Computed values

Calculations on Co3Ni [P63/mmc] with PBEsol yield a lattice constant a of 4.903 Å, a lattice constant c of 3.970 Å, a density of 9.463 g/cm³, a mean distance to the nearest neighbour of 2.435 Å, a shortest distance from Ni to its first shell of neighbours of 2.443 Å and a longest distance from Ni to its first shell of neighbours of 2.452 Å.

Calculations on orthorhombic TaSi3C4 [Amm2] with r²SCAN yield a lattice constant a of 3.147 Å, a lattice constant b of 6.412 Å, a lattice constant c of 9.025 Å, a density of 5.713 g/cm³, a mean distance to the nearest neighbour of 1.920 Å and a shortest distance from Si to its first shell of neighbours of 1.891 Å.

With PBEsol, we obtain for YHfN2 [R-3m] a lattice constant a of 3.270 Å, a lattice constant c of 16.29 Å, a density of 9.756 g/cm³ and a mean distance to the nearest neighbour of 2.289 Å.

With r²SCAN, we obtain for cubic Rh12NbHf3 [Im-3m] (external pressure of 6 GPa) a lattice constant a of 7.744 Å, a density of 13.32 g/cm³, a mean distance to the nearest neighbour of 2.724 Å, a shortest distance from Rh to its first shell of neighbours of 2.720 Å, a longest distance from Rh to its first shell of neighbours of 2.755 Å and a change in volume of -2.253 %.

With HSE06+D3, we obtain for trigonal Sn2HfSSe5 [P3m1] (ε_[1-100] = +1.5%, uniaxial) a lattice constant a of 3.805 Å, a lattice constant c of 18.88 Å, a density of 5.966 g/cm³, a mean distance to the nearest neighbour of 2.655 Å, a shortest distance from Se to its first shell of neighbours of 2.678 Å and a longest distance from Se to its first shell of neighbours of 2.707 Å.

Calculations on tetragonal Pb4Pt4PdNi3 [I4mm] ((100) in-plane biaxial strain of +3%) with r²SCAN yield a lattice constant a of 5.609 Å, a lattice constant c of 13.74 Å, a density of 14.58 g/cm³, a mean distance to the nearest neighbour of 2.695 Å, a shortest distance from Pb to its first shell of neighbours of 2.769 Å and a longest distance from Pb to its first shell of neighbours of 3.168 Å.

With r2SCAN+D3(BJ), we obtain for VPt3Se6Te2 [P3m1] (-2% uniaxial strain along [11-20]) a lattice constant a of 3.788 Å, a lattice constant c of 21.31 Å, a density of 8.692 g/cm³, a mean distance to the nearest neighbour of 2.556 Å, a shortest distance from Te to its first shell of neighbours of 2.645 Å and a longest distance from Te to its first shell of neighbours of 2.648 Å.

Calculations on orthorhombic MoV2O8 [Cmm2] with r²SCAN yield a lattice constant a of 3.655 Å, a lattice constant b of 19.21 Å, a lattice constant c of 4.074 Å, a density of 3.783 g/cm³ and a mean distance to the nearest neighbour of 1.729 Å. Experiment gives it a = 3.62, b = 19.4, c = 4.13 Å (diffraction, on the paper's own axes).